Calculated properties

r2SCAN gives TiPt8 in #139 (face: (3 0 1), rich: Pt) a γ_(301) (most stable termination, Pt-rich limit) of 1.57 J/m2 and a work function of the energetically preferred (301) termination in the platinum-rich limit of 5.64 eV.

Experimentally, MgO (Fm-3m) has a Young's modulus of 310 GPa (at room temperature, on a single crystal). Experimentally, MgO (periclase, Fm-3m) has a shear modulus of 130.3 GPa (298 K). r2SCAN+rVV10 gives MgO in F-43m a shear modulus of 50 GPa and an E-modulus of 133 GPa.

r2SCAN gives a (010)-oriented surface of Ga3AlO6 in #8 a surface energy of 1.87 J/m2.

r2SCAN predicts that the (100) surface of Y6Ni2Hg in Immm (remark: on (100)) has a dissociative adsorption barrier of gas-phase H2 (r2SCAN) of 0 eV.

r2SCAN gives Lu2CSe in #166 a shear modulus of 84 GPa and an E-modulus of 202 GPa.

r2SCAN+rVV10 gives Tb32BePo31 in Pm-3m a density of 9.61 g/cm3, an energy above the lowest-energy combination of other phases of 46 meV/atom and a total density of states (TDOS) at E_F of 0.56 per eV per atom.

Experimentally, ScRh3B (Pm-3m) has a volume of 13.56 Å³/atom (diffraction). r2SCAN+rVV10 gives ScRh3B in Pm-3m an atomic volume of 13.6 Å^3/atom.

r2SCAN gives a (10-10)-oriented surface of Hf6FePb2 in #189 (remark: on (10−10), next to Hf) a r2SCAN H2O* dissociation barrier of 0.08 eV and a r2SCAN final-state (FS) energy of H2O split into neighbouring adsorbates of -3.69 eV.

r2SCAN+rVV10 gives Cu3SI in Pnma a formation energy from the elements of -0.13 eV per atom.

r2SCAN+D4 predicts that a (001)-oriented surface of HfTeSe in #11 has a surface energy of 0.11 J/m2.

the study of doping limits (r2SCAN, against HSE06's band edges) gives Ag2ZnSnS4 in #121 a CBM energy minus n-type Fermi-level pinning energy of 0.22 eV and a p-type doping limit above the VBM of 0.06 eV.

r2SCAN gives CaAlB4 in #65 a bulk modulus B_0 of 163 GPa.

r2SCAN gives MoRu3P2 in #26 a shear modulus of 124 GPa and an E-modulus of 323 GPa.

r2SCANh gives cubic spinel ZnGa2O4 a total magnetic moment per atom of 0.00 μ_B/atom.

r2SCAN+rVV10 gives AgAu in #166 a density of 14.85 g/cm3, an energy above the lowest-energy combination of other phases of 21 meV/atom, a cohesive energy of 3.55 eV per atom and a total density of states (TDOS) at E_F of 0.26 per eV per atom.

the study of a defect (r2SCAN, against HSE06's band edges) predicts that Sb replacing Se in MgZn3Se4 in #121 has a formation energy of the defect with the Fermi level at mid-gap, under growth conditions that favour it of 1.38 eV.

r2SCAN gives HfZn4 in #87 a total magnetic moment per atom of 0.00 μ_B/atom.

r2SCAN gives a (120)-oriented surface of CuNi9O10 in #2 (remark: on (120), next to Ni and O) a dissociative adsorption barrier of gas-phase H2 (r2SCAN) of 0.46 eV, a r2SCAN H2* dissociation barrier of 0.62 eV, a transition-state (TS) energy for H2 splitting at the r2SCAN level of 0.46 eV and a r2SCAN final-state (FS) energy of H2 split into neighbouring adsorbates of 0.29 eV.

r2SCAN predicts that a (11-1)-oriented surface of CaLaGa3OS6 in #4 has a surface energy of 0.72 J/m2.

r2SCAN+rVV10 predicts that TmCuSe2 in #156 has a shear modulus of 32 GPa and an E-modulus of 83 GPa.

r2SCAN+rVV10 predicts that a neutral Ge monovacancy in orthorhombic GeS in #62 (Ge-rich) has a defect formation enthalpy ΔH_f of 1.52 eV.

r2SCAN+rVV10 gives Sm3TmO6 in #206 a shear modulus of 60 GPa and an E-modulus of 159 GPa.

r2SCAN gives La2Ni2Si2C in #12 a formation energy from the elements of -0.58 eV per atom.

r2SCAN predicts that IrPt2 in P-3m1 has a formation energy from the elements of 0.06 eV per atom.